First-principles data

| formula | symmetry | system | method | remark | result | lab value |
|---|---|---|---|---|---|---|
| monoclinic K2LaYO4 | #10 | +1.12% shear strain between [010] and [001] | vdW-DF3-opt2 | - | calculated band gap 3.53 eV | - |
| Ba2SnGe | Amm2 | - | DFT-PBEsol | - | calculated band gap 0.00 eV | - |
| monoclinic Sn2TeSe6 | #12 | - | HSEsol | - | calculated smallest direct gap 1.354 eV | - |
| rhombohedral Y2S3 | #148 | on the lattice of Sc2S3 | DFT-PBEsol | without LO-TO splitting | highest zone-center phonon frequency 411 cm⁻¹ | - |
| rhombohedral Ge4SSeTe2 | #160 | at 4.5 GPa | DFT-HSE06 | - | calculated smallest direct gap 0.592 eV | - |
| AgAu2TeSe3I | Cm | - | DFT-r2SCAN | doubtful | mean electron effective mass 0.36 electron masses | - |
| triclinic Ge3Se4O2 | #1 | -2.4% biaxial strain in the (010) plane | DFT-r2SCAN | - | energy relative to the unstrained cell 5.881 meV/atom; mean in-plane stress, positive in tension -1.699 GPa | - |
| cubic Cs2Te | #225 | - | MS0 | - | volume 60.6 Å³ per atom | - |
| tetragonal CsKMnF2Cl4 | #119 | - | DFT-HSE06 | - | formation energy -1.93 eV per atom | - |
| tetragonal Ag2HgGeSe4 | #121 | - | DFT-PBEsol | - | density of states within about 0.2 eV of the Fermi level 0.114 states/eV per atom | - |
| hexagonal Mg2Mn3O8 | #186 | - | DFT-r2SCAN | doubtful: the cells may differ in a second way, such as a distortion that only some of them made, so their differences needn't come from the stated change | density 4.300 g/cm³; mean distance to the nearest neighbour 1.902 Å; lattice constant a 5.731 Å; lattice constant c 9.270 Å; mean distance from the Mn site to its 6 nearest neighbours 1.904 Å | - |
| Sc2Co3Ga | R-3m | +1% uniaxial strain along [1-100] | DFT-r2SCAN | without LO-TO splitting | highest zone-center phonon frequency 342 cm⁻¹ | - |
| KCaAt3 | P63/mmc | - | DFT-HSE06 | - | calculated smallest direct gap 3.146 eV | - |
| D022 TaPd3 | #139 | -1.5% biaxial strain in the (001) plane | DFT-HSE06 | - | density of states within about 0.2 eV of the Fermi level 0.257 states/eV per atom; mean Fermi velocity 7.045 10⁵ m/s; energy relative to the unstrained cell 7.684 meV/atom; mean in-plane stress, positive in tension -5.697 GPa | - |
| ZnAl2Se4 | P-42m | - | DFT-HSE06 | - | calculated smallest direct gap 3.105 eV | ZnAl2Se4 (I-4): band gap = 3.52 eV (13 K, optical energy gap) |
| trigonal RhAg | #164 | on the lattice of RhPd | vdW-DF3-opt1 | - | density of states within about 0.2 eV of the Fermi level 1.065 states/eV per atom; mean Fermi velocity 3.473 10⁵ m/s | - |
| MgCuAs | P4/nmm | - | rMS-RPBEl | - | volume 16.6 Å³ per atom | volume = 16.31 Å³/atom (diffraction) |
| Heusler ScPd2In | - | - | DFT-PBEsol | - | formation energy -0.86 eV per atom | - |
| orthorhombic Ba2SrO3 | #63 | at 1.5 GPa | DFT-PBEsol | - | static dielectric constant 20.3 | - |
| tetragonal Cd2HgS3 | #115 | - | PET-OMat-S (machine-learned potential) | - | mean lattice thermal conductivity at 300 K 2.187 W/(m K); lattice thermal conductivity across the c axis at 300 K 2.561 W/(m K); lattice thermal conductivity along the c axis at 300 K 1.440 W/(m K); mean lattice thermal conductivity at 300 K with a single isotope of each element 2.222 W/(m K) | - |
| orthorhombic ZrPtAg2 | #63 | - | DFT-HSE06 | - | density of states within about 0.2 eV of the Fermi level 0.424 states/eV per atom | - |
| A15 V3Si | #223 | - | PET-OMat-S (machine-learned potential) | - | volume 13.0 Å³ per atom | volume = 13.30 Å³/atom (diffraction) |
| SrCaZn2Cl8 | I-4 | - | DFT-r2SCAN | - | formation energy -2.08 eV per atom | - |
| orthorhombic Nb3MoCN2 | #71 | - | MACE-MPA-0 (machine-learned potential) | - | volume 12.0 Å³ per atom | - |
| rhombohedral Si2Se3 | #166 | on the lattice of Ge2Se3 | rVV10 | - | lowest optical phonon at the zone centre (negative if imaginary) -75.39 cm⁻¹ | - |
| tetragonal Li4OBr2 | #139 | +2.25% uniaxial strain along [110], other dimensions held | DFT (LDA) | - | calculated band gap 4.28 eV | - |
| cubic Ba2LuPO6 | #225 | +0.8% biaxial strain in the (001) plane | PBEsol+D3(BJ) | - | volume 12.4 Å³ per atom | - |
| Y2AgAl7 | P-4m2 | - | PET-MAD-S 1.6 (machine-learned potential) | - | elastic constant C44 23.63 GPa; Poisson's ratio (Hill average) 0.329; longitudinal speed of sound in a polycrystal 5.321 km/s; transverse speed of sound in a polycrystal 2.686 km/s; elastic Debye temperature 331.7 K | - |
| monoclinic GaAl3PBi3 | #8 | - | DFT-r2SCAN | - | volume 28.8 Å³ per atom | - |
| tetragonal ZnSiN2 | #122 | +3% biaxial strain in the (110) plane | r2SCAN0 | - | calculated smallest direct gap 5.645 eV | - |
| trigonal AlGa3P4 | #156 | +1.8% shear strain between [0001] and [1-100] | DFT-HSE06 | without LO-TO splitting | highest zone-center phonon frequency 454 cm⁻¹ | - |
| trigonal CaScCu2Pb2 | #164 | - | DFT (LDA) | without LO-TO splitting | highest zone-center phonon frequency 224 cm⁻¹ | - |